Compound; Space group; System; Method; Volume [Å³ per atom]; measured
HfCo2P2; I4/mmm; -; optPBE-vdW; 12.8; -
PbBi2HfO6; R3, rhombohedral; -; MACE-MPA-0+D3(BJ) (machine-learned potential); 15.7; -
ScMnSi; P4/nmm; -; SevenNet-l3i5 (machine-learned potential); 16.3; -
Zn2Al; Immm, orthorhombic; -; GGA-PBEsol; 15.0; -
CO2; Fm-3m; at 4 GPa; rev-vdW-DF2; 7.3; CO2 (Pa-3) at ambient pressure: volume = 14.82 Å³/atom (150 K, diffraction)
Li2CdSiSe2Te2; Fmm2, orthorhombic; -; HSE06 hybrid DFT; 27.1; -
Co3RuNi4Si4; Cm, monoclinic; -; r2SCAN meta-GGA; 11.1; -
Cd3Mg3S2Te4; Pm; -; r2SCAN meta-GGA; 30.7; -
C10H6Cl2N2S2; P-1, triclinic; under 3 GPa pressure; r2SCAN+D3(BJ); 10.7; C10H6Cl2N2S2 (P-1) at ambient pressure: volume = 12.72 Å³/atom (153 K, diffraction)
Fe7Co3; P3m1, trigonal; -; r2SCAN meta-GGA; 11.6; -
Cd4SnS5; R-3m, rhombohedral; -; GGA-PBEsol; 20.5; -
Cu2Ge; P-62m, hexagonal; -; r2SCAN meta-GGA; 13.9; -
Pb4SnSe3Te2; I4mm, tetragonal; -; PET-OMAD-S (machine-learned potential); 30.1; -
Mg2SiO4; P-3m1; -0.8% biaxial strain in the (0001) plane; rigid-ion Morse (force field); 10.6; unstrained Mg2SiO4 (Pnma): volume = 10.37 Å³/atom (diffraction)
Hf4NbN4; I4/m; -; GGA-PBEsol; 12.3; -
Hf3Co4Ga; P4/mmm, tetragonal; -; GGA-PBEsol; 14.2; -
CsTcBr6; R-3m, rhombohedral; -; DFT-LDA; 30.8; -
zinc polonide; P63mc, hexagonal; (0001) biaxial strain, ε = +1%; r2SCAN meta-GGA; 32.1; unstrained ZnPo (F-43m): volume = 31.39 Å³/atom (diffraction)
IrCuZnGa; I-4m2; +1.2% biaxial strain in the (001) plane; r2SCAN meta-GGA; 13.4; -
LiPt3; Pm-3m, cubic; -; OFR2; 14.1; -
dimanganese boride; I4/mcm, tetragonal; -3% uniaxial strain parallel to [100]; r2SCAN meta-GGA; 8.5; unstrained Mn2B (I4/mcm): volume = 9.29 Å³/atom (diffraction)
CoPt2Ni9; P-3m1; -0.5% biaxial strain in the (0001) plane; PET-OMat-S (machine-learned potential); 11.6; -
PdNS2F6; Cmmm, orthorhombic; -; r2SCAN+D3(BJ); 14.3; -
AgAu5In4Sb4; P-1; -; MACE-MPA-0 (machine-learned potential); 25.0; -
Ti4Mo3; I4/mmm, tetragonal; -; GGA-PBEsol; 15.8; -
PtSeO4; Cmcm, orthorhombic; -; PET-OMat-S (machine-learned potential); 12.7; -
ordered Ag2Si0.5Ge0.5S3; P1, triclinic; -1% uniaxial strain parallel to [100]; r2SCAN meta-GGA; 21.6; -
YCu2GeP; I4mm, tetragonal; -; GGA-PBEsol; 15.5; -
ordered HfSe1.8Te0.2; P3m1, trigonal; (0001) biaxial strain, ε = +2%; r2SCAN+D3(BJ); 26.4; -
ZrW2PtS8; P3m1, trigonal; -; r2SCAN+rVV10; 19.4; -
Mg4Sn3; Immm; at 1.5 GPa; HISS; 22.6; -
Hf3Co8Cu; R3m; -; MACE-MPA-0 (machine-learned potential); 13.1; -